1. Rb5Ag2F8 [Immm]: PBE largest atomic moment 0.52 μB, magnetisation 0.03 T, lead of parallel spins over the best other order 0.0 meV per magnetic atom
2. TiK2P2 [Ibam, no. 72], start: r²SCAN: GW (G₀W₀@r2SCAN) calculated band gap 1.50 eV
3. Cu3FeSnS5 [Cm]: r2SCAN energy of formation -0.44 eV per atom
4. Hg3BeTe2Cl4 [Cc]: r2SCAN+rVV10 density 5.99 g/cm³, energy above competing phases 5 meV/atom, cohesive energy 2.53 eV/atom
5. InZnTi2 [Fm-3m, no. 225]: r2SCAN volume 17.3 Å³ per atom
6. WSnO4 [Cmc21, no. 36]: r2SCAN energy of formation -1.94 eV per atom [measured: WSnO4 (phase not stated): formation enthalpy -1163 kJ/mol, or -2.009 eV/atom (298 K)]
7. HgAgKS2 [I-4m2, no. 119]: r2SCAN net moment 0.00 μB per atom
8. NbXeIBr4 [P-1, no. 2], non-spin-polarized: r2SCAN+rVV10 shear modulus 4 GPa, Young's modulus 10 GPa
9. AlBe2CuSe4 [I-42m, no. 121]: HSE06 calculated band gap 3.03 eV
10. Pt3Y7 [P63mc, no. 186]: PBE largest atomic moment 0.15 μB, magnetisation 0.08 T, size of the spin polarisation at Fermi level 29 %, lead of parallel spins over the best other order 9 meV per magnetic atom
11. RbBF4 [F-43m, no. 216]: PBE energy of formation -3.00 eV per atom [measured: RbBF4 (Pnma): formation enthalpy -1880 kJ/mol (298.15 K, National Bureau of Standards critical evaluation of thermochemical measurements)]
12. MnHo4S7 [Cm, no. 8]: r2SCAN (remark: 4f moments left out) largest atomic moment 4.34 μB, magnetisation 0.00 T, lead of parallel spins over the best other order -9 meV per magnetic atom